Calculated properties

| Crystal | Space group | System | measured | Method | Remark | Result |
|---|---|---|---|---|---|---|
| monoclinic BiTeO4 | C2, no. 5 | Sn(Bi) defect (site 3 of 3), 1 out of 4 | - | HSE03 | doubtful | calculated largest Eg near the Fermi energy 1.040 eV |
| chalcopyrite MgSiP2 | - | Ga(Mg) defect, 1 out of 16 | undoped MgSiP2 (chalcopyrite, I-42d): band gap = 2.34 eV (UV-vis-NIR transmittance) | HSE06 | - | calculated largest Eg near the Fermi energy 1.854 eV; calculated energy gap between occupied and unoccupied states 0.000 eV |
| monoclinic EuI2 | - | - | - | HSE06 | - | calculated largest Eg near the Fermi energy 3.093 eV; calculated energy gap between occupied and unoccupied states 3.093 eV; largest atomic spin magnetic moment 6.739 Bohr magnetons |
| triclinic InHS | P-1, no. 2 | V(H) (q = 0) defect, periodic cell with 24 atoms | - | PBEsol+D3 | - | calculated largest Eg near the Fermi energy 1.217 eV; calculated energy gap between occupied and unoccupied states 1.217 eV |
| GdNbO4 | C2/c | H substituting for O (4-fold site), 12.5% H | undoped GdNbO4 (monoclinic fergusonite, C2/c): band gap = 4.93 eV (powder, UV-vis diffuse reflectance) | MGGAC | - | calculated largest Eg near the Fermi energy 3.179 eV; calculated energy gap between occupied and unoccupied states 0.409 eV |
| Ag3Bi3ZrS8 | R-3m | neutral Ag-on-Bi antisite, 30-atom cell | - | HSE12 | - | calculated largest Eg near the Fermi energy 1.115 eV; calculated energy gap between occupied and unoccupied states 0.262 eV |
| triclinic CuWO4 | - | In(Cu) defect, 1 out of 4 | undoped CuWO4 (P-1): band gap = 2.3 eV | HISS | not the ground state; doubtful | calculated largest Eg near the Fermi energy 1.717 eV |
| orthorhombic GeSiO4 | Pmmm, no. 47 | - | - | HSE06 | - | calculated largest Eg near the Fermi energy 5.181 eV; calculated energy gap between occupied and unoccupied states 5.181 eV |
| rhombohedral ZnIn2TiO6 | R3, no. 146 | O(i) (q = 0) defect, periodic cell with 40 atoms | - | DD-RSH-CAM | - | calculated largest Eg near the Fermi energy 5.220 eV; calculated energy gap between occupied and unoccupied states 5.220 eV |
| CaSnO3 | R-3 | - | band gap = 4.4 eV (powder, optical absorption) | HSE06 | - | calculated largest Eg near the Fermi energy 4.859 eV; calculated energy gap between occupied and unoccupied states 4.859 eV |
| ZnBi2F12 | - | neutral F vacancy (site 3 of 6) in a sheet, 30-atom cell | - | HSE06 | doubtful: a missing or small moment may come from starting with too little spin, or none | calculated largest Eg near the Fermi energy 4.304 eV; calculated energy gap between occupied and unoccupied states 0.000 eV; net magnetic moment of the simulation cell (spin only) 0.000 Bohr magnetons; largest atomic spin magnetic moment 0.000 Bohr magnetons |
| cubic NaBa4B3N6 | Im-3m, no. 229 | - | - | PBEsol+D3(BJ) | - | calculated largest Eg near the Fermi energy 2.028 eV; calculated energy gap between occupied and unoccupied states 2.028 eV |
| berndtite (SnS2) | P-3m1, no. 164 | Be(Sn) defect, 1 out of 9 | SnS2 (P-3m1): band gap = 2.22 eV (single crystal, n-type, grown by chlorine vapor transport) | r²SCAN+D3(BJ) | doubtful: the moment doesn't fit the electron count, so bands are partly filled on this k-mesh | calculated largest Eg near the Fermi energy 1.218 eV; calculated energy gap between occupied and unoccupied states 0.000 eV |
| rhombohedral InAlSb2 | R3m, no. 160 | In(Al) (q = 0) defect (site 1 of 2), periodic cell with 32 atoms | - | r²SCANh | - | calculated largest Eg near the Fermi energy 1.202 eV; calculated energy gap between occupied and unoccupied states 1.202 eV |
| stannite Cu2ZnGeS4 | I-42m, no. 121 | Cl(S) defect, Cl doping level: 5% | undoped Cu2ZnGeS4 (stannite, I-42m): band gap = 2.25 eV (300 K, direct) | HSE06 | doubtful | calculated largest Eg near the Fermi energy 0.959 eV |
| AgZn2InS4 | I-42m | Se substituting for S, 1 in 16 | undoped Ag0.5In0.5ZnS2 (alloy): optical gap = 1.95 eV (solid solution of ZnS and AgInS2) | CAM-B3LYP+SOC | - | calculated largest Eg near the Fermi energy 4.742 eV; calculated energy gap between occupied and unoccupied states 4.742 eV |